Calculated properties

LDA run on Na3MnCPO7 (P21/m) finished: largest spin moment on one atom = 4.798 μB
PBEsol run on WMoTe4, 2D slab, +4.8% biaxial strain in its plane finished: mean distance to the nearest neighbour = 2.749 Å, height between the outermost atoms = 4.024 Å, shortest distance from W to its first shell of neighbours = 2.701 Å, longest distance from W to its first shell of neighbours = 2.963 Å
r2SCAN run on MgHg4S5 (I-4m2) finished: lowest optical phonon at the zone centre (negative if imaginary) = 18.34 cm⁻¹
PBE run on orthorhombic Ni6GaBi (Pmm2, No. 25), +4.5% biaxial strain in the (010) plane finished: energy relative to the unstrained cell = 34.78 meV/atom, mean in-plane stress, positive in tension = 9.557 GPa
PBEsol run on W2MoS6, 2D slab, +1% biaxial strain in its plane (remark: doubtful) finished: hole mass (harmonic mean over directions) = 2.705 m_e
PBE run on LaCo6Ni6B6 (R-3m) finished: formation energy = -0.4 eV/atom
r2SCAN run on rock-salt AgCl (Fm-3m), +3.38% shear strain between [110] and [001] finished: energy relative to the unstrained cell = 0.422 meV/atom, shear stress = 0.184 GPa
r2SCAN run on trigonal CdHgZnTe3 (P3m1, No. 156) (remark: without LO-TO splitting) finished: highest zone-center phonon frequency = 175 cm-1
PBEsol run on trigonal Cu5FeSe6 (P3m1, No. 156), +3% biaxial strain in the (0001) plane finished: computed band gap = 0.0 eV
MACE-MPA-0 (machine-learned potential) run on rhombohedral Hf5C4N (R-3m, No. 166), +3.6% biaxial strain in the (0001) plane, other dimensions held finished: energy relative to the unstrained cell = 61.85 meV/atom, mean in-plane stress, positive in tension = 19.65 GPa
PBEsol run on rhombohedral NaCrSe2 (R-3m, No. 166), -0.75% uniaxial strain along [1-100] finished: volume = 20 Å³/atom; vs observed: unstrained NaCrSe2 (R-3m): volume 20.34 Å³/atom (4 K, diffraction)
HSE06@PBE run on monoclinic Ba2LaNbO6 (C2/m, No. 12), -1.5% uniaxial strain along [001] finished: computed band gap = 5.0 eV
PET-MAD-S 1.6 (machine-learned potential) run on CsKCa2P2 (Pmmm) finished: shear modulus (Hill average) = 14.56 GPa, Young's modulus (Hill average) = 37.02 GPa
PBEsol run on orthorhombic BaPbNiO3 (Imm2, No. 44), at 2.5 GPa (remark: doubtful) finished: density of states within about 0.2 eV of the Fermi level = 0.423 states/eV per atom
PBE run on orthorhombic Cu3PSb (Pmm2, No. 25) finished: volume = 18 Å³/atom
LAK run on Bi3SbS6, sheet (remark: doubtful) finished: electron affinity = 5.0 eV
PBEsol run on MgCdZn4O6 (P2/m), +0.8% biaxial strain in the (001) plane finished: mean electron effective mass = 0.18 m_e
rev-vdW-DF2 run on orthorhombic InBN2 (Pmmn, No. 59) finished: mean electron effective mass = 0.23 m_e
r2SCAN run on tetragonal AlBAs2 (P-4m2, No. 115) finished: elastic Debye temperature = 499.9 K
PBE run on orthorhombic RuNi2Cu (Cmmm, No. 65), on the lattice of CoNi2Cu finished: computed band gap = 0.0 eV
r2SCAN run on orthorhombic Fe2SSe (C222, No. 21) finished: net magnetic moment = 0.0 μB/atom
PBEsol run on orthorhombic HfGeSi2O8 (Pmmm, No. 47) finished: hole mass (harmonic mean over directions) = 1.796 m_e, shear modulus (Hill average) = 137.3 GPa, Young's modulus (Hill average) = 347.9 GPa, Poisson's ratio (Hill average) = 0.267, longitudinal speed of sound in a polycrystal = 8.258 km/s
optB88-vdW run on moncheite (platinum ditelluride) (remark: without LO-TO splitting) finished: highest zone-center phonon frequency = 162 cm-1
PBEsol run on monoclinic HfO2 (P21/c), +1.2% biaxial strain in the (001) plane finished: volume = 11 Å³/atom; vs observed: unstrained HfO2 (P21/c): volume 11.53 Å³/atom (diffraction)
rSCAN run on rock-salt PbSe (Fm-3m) finished: bulk modulus = 52 GPa; vs observed: bulk modulus 47.9 GPa (rock salt, 298 K, high-pressure neutron powder diffraction)
PBE run on rhombohedral Cd4SeTe3 (R3m, No. 160), at 4 GPa finished: computed smallest direct gap = 0.410 eV
PBE+D3(BJ) run on hexagonal TaMoSe2Te2 (P-6m2, No. 187) finished: lowest optical phonon at the zone centre (negative if imaginary) = 28.10 cm⁻¹
r2SCAN+D3(BJ) run on tetragonal Ca2SbTaO6 (I4/m, No. 87), at 6 GPa finished: mean electron effective mass = 0.58 m_e
HSE06@PBE run on monoclinic CsInTe3 (P2_1/c, No. 14) finished: computed band gap = 1.8 eV
GW (G₀W₀@PBEsol) run on LiAlH4 (I41/a) finished: computed band gap = 5.5 eV
MACE-MPA-0 (machine-learned potential) run on monoclinic NaVO2 (C2/m, No. 12) finished: highest zone-centre vibration of the computed cell = 548.0 cm⁻¹
GFN1-xTB (tight binding) run on orthorhombic bismuth selenide (Pnma, No. 62), -3% biaxial strain in the (010) plane finished: energy relative to the unstrained cell = 14.22 meV/atom, mean in-plane stress, positive in tension = -3.082 GPa